Calculated properties

When FeRuP8 (space group P-1) is calculated with HSE, the computed smallest direct gap is 1.57 eV.
We ran HSE on InGaTe5 (space group I-4) and found that its computed smallest direct gap is 1.54 eV.
When CuGaSiP2S (space group P31) is calculated with r2SCAN+rVV10, the computed smallest direct gap is 1.66 eV.
We ran HSE06+D3 on InP and found that its computed smallest direct gap is 1.59 eV, its computed energy gap including spin-orbit interaction is 1.56 eV, its ρ is 4.89 g cm⁻³ and its decomposition energy ΔE_d (compound minus competing phases) is -197 meV atom⁻¹. When it is measured, the band gap is 1.41 eV, the band gap is 1.34 eV (298 K) and the density is 4.79 g/cm³ (theoretical density).
We ran HSE on Ti3Co2Cu2Sb4 (space group P-4m2) and found that its computed smallest direct gap is 0.65 eV.
We ran HSE on ZnAu2SiTe4 (space group I-4) and found that its computed smallest direct gap is 0.64 eV, its ρ is 7.07 g cm⁻³ and its decomposition energy ΔE_d (compound minus competing phases) is 36 meV atom⁻¹.
When BaCu2GeSe4 (space group P3121) is calculated with HSE, the computed smallest direct gap is 1.67 eV. Measurements on it find a band gap of 1.88 eV (powder).
When Si3N4 (space group P-43m) is calculated with r²SCAN, the computed smallest direct gap is 3.53 eV. When Si3N4 (cubic spinel, Fd-3m) is measured, the band gap is 4.8 eV (powder, soft X-ray absorption and emission spectroscopy).
We ran HSE on Au3Sn2Si3P6 (space group I-43m) and found that its computed smallest direct gap is 0.32 eV.
When HfTiMoO7 (space group Cmcm) is calculated with HSE, the computed smallest direct gap is 1.64 eV.
When ZrAl8C7 (space group R-3m) is calculated with HSE, the computed smallest direct gap is 1.16 eV, the ρ is 3.50 g cm⁻³ and the decomposition energy ΔE_d (compound minus competing phases) is 13 meV atom⁻¹.
When LaBiO4 (space group C2/c) is calculated with HSE, the computed smallest direct gap is 2.73 eV, the computed energy gap including spin-orbit interaction is 2.72 eV, the ρ is 7.74 g cm⁻³ and the decomposition energy ΔE_d (compound minus competing phases) is 36 meV atom⁻¹.
When CsLuCdSe3 (space group Cmcm) is calculated with HSEsol, the computed smallest direct gap is 3.04 eV, the computed energy gap including spin-orbit interaction is 2.90 eV, the ρ is 6.03 g cm⁻³ and the decomposition energy ΔE_d (compound minus competing phases) is 2 meV atom⁻¹.
When ordered Mg0.75Hg0.25Te (space group P-43m) is calculated with HSEsol, the computed smallest direct gap is 1.97 eV, the computed energy gap including spin-orbit interaction is 1.68 eV, the ρ is 4.89 g cm⁻³ and the decomposition energy ΔE_d (compound minus competing phases) is 8 meV atom⁻¹.
We ran HSE on BPH4 (space group Pmma) and found that its computed smallest direct gap is 5.80 eV.
When Cd3PI2 (space group P-3m1) is calculated with r2SCAN+rVV10, the computed smallest direct gap is 0.28 eV.
We ran HSE on SnTe (space group R3m) and found that its computed smallest direct gap is 0.34 eV. When SnTe (Fm-3m) is measured, the band gap is 0.3 eV (0 K).
When K6Mg3As4S12 (space group I-43d) is calculated with HSE, the computed smallest direct gap is 3.84 eV, the ρ is 2.27 g cm⁻³ and the decomposition energy ΔE_d (compound minus competing phases) is 37 meV atom⁻¹.
When Bi4Ta2O11 (space group P-1) is calculated with HSE, the computed smallest direct gap is 4.14 eV, the ρ is 9.16 g cm⁻³ and the decomposition energy ΔE_d (compound minus competing phases) is -1 meV atom⁻¹. In the lab, Bi4Ta2O11 (phase not stated) shows a density of 9.306 g/cm³ (from XRD lattice parameters).
When CrVO2(OH)2 (space group P21/c) is calculated with HSE, the computed smallest direct gap is 2.48 eV.
We ran r2SCAN+rVV10 on 2H-InAs and found that its computed smallest direct gap is 0.18 eV. In the lab, InAs (wurtzite, P63mc) shows a band gap of 0.48 eV (nanostructure, 10 K, polarized photocurrent spectroscopy).
When ScHO (space group P21/c) is calculated with HSE, the computed smallest direct gap is 4.81 eV.
When ordered Hf0.5Ti0.5O2 (space group P2/c) is calculated with HSE, the computed smallest direct gap is 5.02 eV, the computed energy gap including spin-orbit interaction is 4.98 eV, the ρ is 7.29 g cm⁻³ and the decomposition energy ΔE_d (compound minus competing phases) is 27 meV atom⁻¹. Measurements on Hf0.5Ti0.5O2 (Pbcn) find a density of 7.21 g/cm³. Measurements on Hf0.5Ti0.5O2 (orthorhombic, Pbcn) find an optical gap of 3.42 eV (film, annealed, indirect allowed transition, XPS Hf:Ti 0.38:0.62, optical absorption).
We ran HSE on GeTe (space group P63mc) and found that its computed smallest direct gap is 1.12 eV.
We ran HSE on Pb2Dy2O7 (space group Fd-3m) (remark: 4f levels left out) and found that its computed smallest direct gap is 2.29 eV and its computed energy gap including spin-orbit interaction is 2.25 eV.
When Cu2Mg2Hg3CdGa2Te10 (space group C2) is calculated with HSE, the computed smallest direct gap is 1.17 eV.
We ran HSEsol on HgCdSi2As4 (space group I-4) and found that its computed smallest direct gap is 1.08 eV, its computed energy gap including spin-orbit interaction is 1.03 eV, its ρ is 5.95 g cm⁻³ and its decomposition energy ΔE_d (compound minus competing phases) is 1 meV atom⁻¹.
We ran HSE on SiPF7 (space group P1) and found that its computed smallest direct gap is 7.77 eV.
We ran r2SCAN0 on Y3ScO6 (space group Ia-3) and found that its computed smallest direct gap is 6.43 eV, its ρ is 4.84 g cm⁻³ and its decomposition energy ΔE_d (compound minus competing phases) is 30 meV atom⁻¹.
When Mo3Te2Se4 (space group C2/c) is calculated with HSE, the computed smallest direct gap is 1.50 eV.
When Hf2Ta2O9 (space group P2/m) is calculated with HSE, the computed smallest direct gap is 4.98 eV and the computed energy gap including spin-orbit interaction is 4.18 eV.
We ran r2SCAN+rVV10 on CaNiCo2O6 (space group Cmcm) and found that its computed smallest direct gap is 1.06 eV.